| compound | space group | method | cell volume per atom [Å^3/atom] | experimental value |
|---|---|---|---|---|
| In3Al8SbP12 | P1 | r²SCAN | 22.2 | - |
| Ho3GeSi4 | P-62c | r²SCAN | 19.8 | - |
| YSb3Te6 | P21/m | r²SCAN+rVV10 | 33.3 | - |
| MnCo5Ga2 | R-3m | r²SCAN | 11.5 | - |
| CaTiF5 | C2/c | r²SCAN | 14.9 | volume = 14.94 Å³/atom (293 K, diffraction) |
| CdInGaO4 | Cmcm | r²SCAN | 12.8 | - |
| BaCr2As2 | I4/mmm | r²SCAN | 22.6 | - |
| SrPbO2 | P21/m | r²SCAN | 20.6 | - |
| YGa7(BF4)8 | I-42m | r²SCAN | 17.5 | - |
| Ti5VRh6 | P4/mmm | r²SCAN | 14.6 | - |
| EuErTe2 | R-3m | r²SCAN+rVV10 | 30.5 | - |
| TaPd4Au4 | I4/mmm | r²SCAN | 16.2 | - |